Zn<sub>2</sub>HfSnO<sub>6</sub> (space group R3, rhombohedral), at 4 GPa / DFT-PBEsol (remark: without LO-TO splitting) / maximum zone-center phonon frequency (no LO-TO splitting) 739 cm⁻¹
Zn<sub>2</sub>Sc<sub>2</sub>O<sub>5</sub> (space group P6<sub>3</sub>/mmc, hexagonal) / SevenNet-0 (machine-learned potential) (remark: without LO-TO splitting) / maximum zone-center phonon frequency (no LO-TO splitting) 649 cm⁻¹
Cd<sub>2</sub>SeTe (space group P-4m2, tetragonal) / DFT-HSE06 / theoretical lowest direct band-gap energy E<sub>dir</sub> 0.988 eV
orthorhombic tridymite (SiO<sub>2</sub>) (space group C222<sub>1</sub>, orthorhombic), +0.75% uniaxial strain along [100] / PBE+D3(BJ) / cell volume per atom 14.8 Å³/atom; vs experiment: unstrained SiO2 (C2221): volume = 15.08 Å³/atom (diffraction)
AgInTe<sub>2</sub> (space group R3m, rhombohedral), +0.8% biaxial strain in the (11-20) plane / DFT-PBE / (11-20) out-of-plane strain -0.817 %
GeSi<sub>5</sub>C<sub>5</sub>Sn (space group Cm, monoclinic), +2.4% shear strain between [100] and [010] / DFT-PBE / theoretical bandgap energy 0.00 eV
anatase-type ZrO<sub>2</sub> (space group I4<sub>1</sub>/amd, tetragonal), -1.5% biaxial strain in the (001) plane / SCAN / theoretical lowest direct band-gap energy E<sub>dir</sub> 4.861 eV; vs experiment: unstrained ZrO2 (monoclinic, P21/c): smallest direct gap = 5.3 eV (electron energy loss spectroscopy)
NbMoTiVSi<sub>4</sub> (space group Pmm2, orthorhombic), +1.2% biaxial strain in the (010) plane / DFT-PBEsol / average DOS within approximately ±0.2 eV of the Fermi level 0.571 states/eV per atom / energy difference ΔE with respect to the unstrained lattice 2.562 meV/atom / half-trace of the in-plane stress tensor (compression negative) 2.322 GPa